With r2SCAN+rVV10, we obtain for CsSrPSeS$_3$ (Pnma) a volume of 27 Å3/atom.

Calculations on Tc$_2$FeGe (Fm$\bar{3}$m) with DFT (r2SCAN) yield a volume of 13 Å3/atom.

With r2SCAN+rVV10, we obtain for La$_3$Ge$_2$Br$_3$ (C2/m) a volume of 30 Å3/atom.

With r2SCAN+rVV10, we obtain for Te$_3$O$_7$ (P$\bar{1}$) a volume of 15 Å3/atom.

With r2SCAN+U, we obtain for TaCoPb2O6 (Fm-3m) a volume of 12 Å3/atom.

With DFT (r2SCAN), we obtain for H$_2$Si$_2$O$_3$ (hydridosilsesquioxane) (Fdd2) a volume of 14 Å3/atom. When H2Si2O3 (R-3) is measured, the volume is 12.79 Å³/atom (100 K, diffraction).

With DFT (r2SCAN), we obtain for La$_4$PtZn (Pmn2$_1$) a volume of 30 Å3/atom.

Calculations on BiBr$_3$ (bismuth(III) bromide) (P2$_1$/c) with HSE06+D3 yield a volume of 30 Å3/atom. In the lab, it shows a volume of 33.01 Å³/atom (diffraction).

Calculations on AlSbI5 (C2) with r2SCAN+D4 yield a volume of 45 Å3/atom.

Calculations on Cs4PbSe3 (Cm) with DFT (PBE) yield a volume of 49 Å3/atom.

With DFT (r2SCAN), we obtain for Hf2InN (P63/mmc) a volume of 17 Å3/atom.

Calculations on AlNbO$_4$ (aluminum orthoniobate) (F$\bar{4}$3m) with DFT (r2SCAN) yield a volume of 24 Å3/atom.